In the lab, CSi (4H, P63mc) shows a band gap of 3.26 eV (indirect). GFN1-xTB (tight binding) gives CSi [P63/mmc] a calculated VBM–CBM gap of 1.67 eV.
LDA+SOC gives HfS2Se2Zr [P3m1] (+2.4% biaxial strain in (0001), no Poisson relaxation) a calculated VBM–CBM gap of 0.38 eV.
Measurements on PbTe (Fm-3m) at ambient pressure find a band gap of 0.29 eV (powder, diffuse reflectance). PBE0@PBE gives rock salt PbTe [Fm-3m] (at a pressure of 1.5 GPa) a calculated VBM–CBM gap of 1.41 eV.
PBE0@PBE gives HgMg2Te4Zn [Cm] a calculated VBM–CBM gap of 2.40 eV.
GW (G₀W₀@PBE) gives MoS3SeW [P3m1] (-4.5% [0001] uniaxial strain) a calculated VBM–CBM gap of 0.86 eV.
PBE predicts that CoGePt3Si3 [Pm] (+1% (010) biaxial strain) has a calculated VBM–CBM gap of 0.00 eV.
PBEsol predicts that a two-dimensional crystal of Se2W has a calculated VBM–CBM gap of 1.67 eV.
PBE0@PBE gives AlB2N3 [P63/mmc] a calculated VBM–CBM gap of 4.60 eV.
r2SCAN gives a two-dimensional crystal of As4S3Se3 (uniaxial Δa/a_0 = +2%, with a the shortest lattice vector) a calculated VBM–CBM gap of 2.32 eV.
LDA predicts that Cl2Cu [Pnnm] (-2% (010) biaxial strain) has a calculated VBM–CBM gap of 0.00 eV.
LDA predicts that SnGe2O6 [C2] (-2% biaxial strain in the (010) plane) (remark: doubtful: it relaxed to a cell whose proportions differ from the given one's by over 8%) has a calculated VBM–CBM gap of 2.02 eV.
PBEsol gives C2SiTi [P63mc] (-2% (0001) biaxial strain) a calculated VBM–CBM gap of 0.75 eV.